rhombohedral Ti2MgC (space group R-3m, #166) by AM05 => atomic volume 15.1 Å³/atom
tetragonal Gd3S2F4 (space group I4/mmm, #139) by HSE06 => atomic volume 16.6 Å³/atom
tetragonal SnRaLiNaSe4 (space group I-4, #82), under biaxial strain of -2.4% in the (001) plane by HSE06 => atomic volume 28.8 Å³/atom
cubic MnAgF3 (space group Pm-3m, #221) by SCAN => atomic volume 13.5 Å³/atom
Cd2Mg3S3Se2 (space group Imm2), -0.8% biaxial strain in the (010) plane by r2SCAN => atomic volume 24.8 Å³/atom
CdHg3MgS5 (space group R3m), at 1.5 GPa by r2SCAN => atomic volume 24.7 Å³/atom
rhombohedral Al6InAs3Sb4 (space group R3m, #160) by r2SCAN => atomic volume 27.4 Å³/atom
Ir3Ni2Cu (space group P4mm) by BEEF-vdW => atomic volume 13.2 Å³/atom
tetragonal W3Si2 (space group P4/mbm, #127), under biaxial strain of -1% in the (001) plane by r2SCAN => atomic volume 14.2 Å³/atom
monoclinic RhNiCs2S4 (space group P2/c, #13), uniaxial [010] strain of -2% by HSE12 => atomic volume 22.0 Å³/atom
tetragonal ordered Hf0.5Zr0.5TiPd (space group I4/mmm, #139), I4/mmm ordering, 80% unlike pairs by r2SCAN => atomic volume 17.8 Å³/atom
cubic ordered Mo0.375W0.625 (space group Im-3m, #229) by HSE03+SOC => atomic volume 15.7 Å³/atom
hexagonal La3O (space group P6_322, #182) by optPBE-vdW => atomic volume 28.0 Å³/atom
rhombohedral NbCuSe3 (space group R-3, #148) by MACE-MPA-0 (machine-learned potential) => atomic volume 20.4 Å³/atom
cubic PbCr (space group P2_13, #198) by r2SCAN (remark: not the ground state) => atomic volume 22.8 Å³/atom
Cu2In3Bi2 (space group C2/m) by HSE06 => atomic volume 23.5 Å³/atom
monoclinic Ge2MnSe4 (space group C2/m, #12), ferromagnetic alignment by optB86b-vdW => atomic volume 21.9 Å³/atom
orthorhombic Ni3Cu5 (space group Cmmm, #65) by EAM (force field) => atomic volume 11.5 Å³/atom
cubic InLiLaCa (space group P-43m, #215) by PET-MAD-S 1.6 (machine-learned potential) => atomic volume 29.0 Å³/atom
B3AlNP3 (space group Amm2) by GFN1-xTB (tight binding) => atomic volume 12.2 Å³/atom
rock-salt ZrS by r2SCAN+rVV10 => atomic volume 17.7 Å³/atom [experiment: ZrS (P4/nmm): volume 19.88 Å³/atom (diffraction)]
MoF6 (space group R-3) by r2SCAN+D3(BJ) => atomic volume 13.9 Å³/atom [experiment: MoF6 (Pnma): volume 14.16 Å³/atom (diffraction)]
tetragonal Ta4BaS6 (space group P4/mmm, #123) by r2SCAN => atomic volume 19.9 Å³/atom
orthorhombic ordered InP0.2As0.8 (space group Imm2, #44) by optB88-vdW => atomic volume 29.4 Å³/atom